With B3LYP, we obtain for orthorhombic Al<sub>2</sub>NP (Pmn2<sub>1</sub>, no. 31) (at p = 6 GPa) a calculated smallest direct gap of 1.721 eV.
Calculations on Li3ClI2 (Imm2) (-1.5% biaxial strain in the (001) plane) with HSE12s yield a calculated smallest direct gap of 5.239 eV.
When BP (F-43m) is measured, the smallest direct gap is 4.25 eV (film, photo- and electroreflectance). Calculations on wurtzite BP (P63mc) (-1.6% uniaxial strain along [11-20]) with HSE06 hybrid DFT yield a calculated smallest direct gap of 3.472 eV.
Experiment gives Ge0.75Sn0.25S (Pnma) a smallest direct gap of 1.43 eV (nanostructure, diffuse reflectance). Calculations on monoclinic SnGe<sub>3</sub>S<sub>4</sub> (Pm, no. 6) ((001)-plane biaxial strain: +1.2%) with DFT-LDA yield a calculated smallest direct gap of 1.292 eV.
Calculations on hexagonal RbAlSi (P6<sub>3</sub>/mmc, no. 194) (using the KAlSi cell parameters) with HSE06 hybrid DFT yield a calculated smallest direct gap of 0.975 eV.
Measurements on ZnIn2Se4 (alloy, I-42m) find a smallest direct gap of 1.82 eV. Calculations on tetragonal zinc indium selenide (P-42m, no. 111) with DFT (PBEsol) yield a calculated smallest direct gap of 0.886 eV.
With HSE06 hybrid DFT, we obtain for hexagonal Fr<sub>6</sub>Se<sub>2</sub>IBr (P-6m2, no. 187) ((0001)-plane biaxial strain: +1%) a calculated smallest direct gap of 2.050 eV.
As measured, Al0.75Ga0.25N (alloy, wurtzite, P63mc) has a band gap of 5.25 eV (film, 300 K, deep-UV photoluminescence). With DFT (PBEsol), we obtain for GaAl3N4 (C2/m) (-1% biaxial strain in the (001) plane) a calculated smallest direct gap of 3.617 eV.
Calculations on cubic antiperovskite Rb<sub>3</sub>OBr with HSE06@PBE yield a calculated smallest direct gap of 1.837 eV.
Calculations on rhombohedral Ca<sub>2</sub>Ga<sub>4</sub>SO<sub>7</sub> (R3m, no. 160) with DSH yield a calculated smallest direct gap of 4.372 eV.
Calculations on trigonal GaAl<sub>3</sub>P<sub>3</sub>Sb (P3m1, no. 156) with HSE06 hybrid DFT yield a calculated smallest direct gap of 0.584 eV, a harmonic mean of the directional hole effective masses of 0.273 m_e, a G<sub>Hill</sub> of 44.73 GPa, a modulus of elasticity (Hill average) of 112.6 GPa, a stiffness matrix element C11 of 141.9 GPa and a stiffness matrix element C12 of 48.77 GPa.
With HSE06 hybrid DFT, we obtain for rhombohedral tricalcium silicate (R3m, no. 160) ((10-10)-plane biaxial strain: -1.2%) a calculated smallest direct gap of 4.811 eV.
When NaNO2 (Imm2) is measured, the optical gap is 3.14 eV (293.15 K, optical absorption edge). Calculations on monoclinic sodium nitrite (C2, no. 5) with DD-r²SCANH yield a calculated smallest direct gap of 7.400 eV.
With HSE06+D3, we obtain for rhombohedral TeSe<sub>2</sub> (R-3m, no. 166) a calculated smallest direct gap of 0.626 eV.
Calculations on cubic Rb<sub>2</sub>PdH<sub>6</sub> (Fm-3m, no. 225) (under uniaxial strain of -1.6% in the [110] direction) with r2SCAN meta-GGA yield a calculated smallest direct gap of 3.797 eV.
With HSE06 hybrid DFT, we obtain for CaMo2O4 (I41/amd) a calculated smallest direct gap of 2.325 eV and a maximum local spin moment of 1.791 μ_B.
Calculations on monoclinic zinc tungstate (under uniaxial strain of +1% in the [010] direction) with DD-RSH-CAM yield a calculated smallest direct gap of 5.771 eV.
Calculations on rhombohedral Sr<sub>2</sub>TeBr<sub>2</sub> (R-3m, no. 166) with mBEEF yield a calculated smallest direct gap of 4.038 eV.
With r²SCAN+D3(BJ), we obtain for rhombohedral Ba<sub>2</sub>CaZn<sub>3</sub>O<sub>3</sub>S<sub>3</sub> (R3, no. 146) (-4.5% biaxial (0001) strain at constant perpendicular cell length) a calculated smallest direct gap of 3.535 eV.
With M06-HF, we obtain for MgZn2S3 (P3m1) (on the lattice of MgZn2Se3) a calculated smallest direct gap of 7.657 eV.
Calculations on orthorhombic InAl<sub>2</sub>As<sub>3</sub> (Imm2, no. 44) with PBE0 yield a calculated smallest direct gap of 2.504 eV.
With DFT (PBEsol), we obtain for cubic Cd<sub>3</sub>ZnS<sub>4</sub> (P-43m, no. 215) a calculated smallest direct gap of 1.203 eV.
Calculations on monoclinic SrH<sub>2</sub>GeO<sub>2</sub>BrCl (Cm, no. 8) with r2SCAN meta-GGA yield a calculated smallest direct gap of 3.218 eV.
Calculations on HgZn5S5Se (P3m1) with HSE06 hybrid DFT yield a calculated smallest direct gap of 1.875 eV.